Computed values

DFT-LDA gives nickeline (NiAs) (space group P6₃/mmc, hexagonal) (biaxially strained by -1.5% in the (101̄0) plane) a mean atomic volume of 13.4 Å3/atom. Experiment gives unstrained NiAs (P63/mmc) a volume of 14.07 Å³/atom (diffraction).

hybrid DFT (HSE06) gives zinc-blende MgSe (space group F4̄3m, cubic) (biaxially strained by -3% in the (001) plane) a mean atomic volume of 25.7 Å3/atom.

DFT (PBEsol) predicts that CaSb (space group P63/mmc) (+1.5% biaxial strain in the (0001) plane) (remark: doubtful: the k-mesh, or the interpolation on it, may be too coarse) has a mean atomic volume of 32.4 Å3/atom.

DFT (r2SCAN) gives Ni₂AgPt₄ (space group Imm2, orthorhombic) a mean atomic volume of 14.5 Å3/atom.

MACE-MPA-0 (machine-learned potential) predicts that SrSnO₃ (space group Imma, orthorhombic) has a mean atomic volume of 13.7 Å3/atom. As measured, SrSnO3 (Pnma) has a volume of 13.13 Å³/atom (diffraction).

DFT (r2SCAN) gives In₃GaAl₂PN₅ (space group Cm, monoclinic) a mean atomic volume of 14.3 Å3/atom.

hybrid DFT (HSE06) predicts that ordered Cd₀.₂Hg₀.₄Zn₀.₄S (space group R3m, rhombohedral) has a mean atomic volume of 23.4 Å3/atom.

DFT (r2SCAN) predicts that RhPt₈ (space group I4/mmm, tetragonal) (+1.5% uniaxial deformation along [001]) has a mean atomic volume of 15.2 Å3/atom.

r2SCAN+D3(BJ) gives ZnAs2Te (space group R3m) a mean atomic volume of 24.7 Å3/atom.

DFT (PBEsol) predicts that MgLa₃Ce₃Sn (space group P4̄m2, tetragonal) (biaxially strained by +2% in the (110) plane) has a mean atomic volume of 29.2 Å3/atom.

DFT-LDA predicts that CsScHgF₆ (space group P312, trigonal) has a mean atomic volume of 18.2 Å3/atom.

DFT (r2SCAN) gives YAg₂Ga₂ (space group I4/mmm, tetragonal) a mean atomic volume of 19.5 Å3/atom.

DFT (PBEsol) predicts that LiCrO2 (space group C2/m) (+1.5% biaxial strain in the (001) plane) has a mean atomic volume of 8.7 Å3/atom. Experiment gives unstrained LiCrO2 (R-3m) a volume of 8.76 Å³/atom (diffraction).

MEAM (force field) predicts that L12 FePd3 (space group Pm-3m) has a mean atomic volume of 14.2 Å3/atom.

SevenNet-0 (machine-learned potential) predicts that PSO (space group I4/mmm) has a mean atomic volume of 11.3 Å3/atom.

DFT (PBEsol) predicts that HfTi2PdNi3P4 (space group Pm) (+1% biaxial strain in the (001) plane) has a mean atomic volume of 14.1 Å3/atom.

MACE-MPA-0 (machine-learned potential) predicts that Nb4Si2BC (space group P312) has a mean atomic volume of 14.3 Å3/atom.

DFT (r2SCAN) gives FeBi₂O₆ (space group Pnnm, orthorhombic) (at a pressure of 20 GPa) a mean atomic volume of 11.6 Å3/atom.

PET-OMat-S (machine-learned potential) predicts that In₈P₂As₄BiSb (space group I4̄2m, tetragonal) has a mean atomic volume of 30.8 Å3/atom.

hybrid DFT (HSE06) predicts that La₄AsTe₇ (space group P4̄m2, tetragonal) has a mean atomic volume of 30.8 Å3/atom.

DFT (PBEsol) gives Pb₂MgSbBi (space group Cmc2₁, orthorhombic) a mean atomic volume of 30.4 Å3/atom.

DFT (PBEsol) predicts that Hg6S4SeTe (space group P3m1) (-1% uniaxial strain along [11-20]) has a mean atomic volume of 27.5 Å3/atom.

MACE-MPA-0 (machine-learned potential) predicts that Na₂O (space group P6₃/mmc, hexagonal) (remark: doubtful: it relaxed to a cell whose proportions differ from the given one's by over 8%) has a mean atomic volume of 23.9 Å3/atom. Experiment gives Na2O (Fm-3m) a volume of 14.25 Å³/atom (diffraction).

r2SCAN+rVV10 gives Ni₃Te₄ (space group R3̄m, rhombohedral) a mean atomic volume of 21.0 Å3/atom.

DFT (r2SCAN) gives VMo₂Si₃C₆ (space group P3m1, trigonal) (+2% uniaxial deformation along [11̄00]) a mean atomic volume of 11.4 Å3/atom.

PET-OMat-S (machine-learned potential) gives CsMoSO₆ (space group P312, trigonal) a mean atomic volume of 16.2 Å3/atom.

rigid-ion Morse (force field) predicts that cubic BaZrO₃ (biaxially strained by -1% in the (110) plane) has a mean atomic volume of 14.6 Å3/atom. In the lab, unstrained BaZrO3 (Pm-3m) shows a volume of 14.73 Å³/atom (diffraction).

MS1 predicts that Ta₂Nb₂CN (space group P3m1, trigonal) has a mean atomic volume of 13.6 Å3/atom.

SevenNet-l3i5 (machine-learned potential) predicts that SnO₂ (space group Fd3̄m, cubic) has a mean atomic volume of 15.4 Å3/atom. Experiment gives SnO2 (P42/mnm) a volume of 11.91 Å³/atom (diffraction).

hybrid DFT (HSE06) gives CsGaTe₂ (space group Ama2, orthorhombic) a mean atomic volume of 48.4 Å3/atom. Experimentally, CsGaTe2 (C2/c) has a volume of 38.40 Å³/atom (diffraction).

hybrid DFT (HSE06) gives ordered Ga₀.₆₂₅Al₀.₃₇₅As (space group R3m, rhombohedral) (R3m configuration, 25% heteroatomic pairs) a mean atomic volume of 22.8 Å3/atom.

GFN1-xTB (tight binding) gives Ge₃Si₄C₃ (space group Cm, monoclinic) (biaxially strained by +1% in the (100) plane) a mean atomic volume of 15.7 Å3/atom.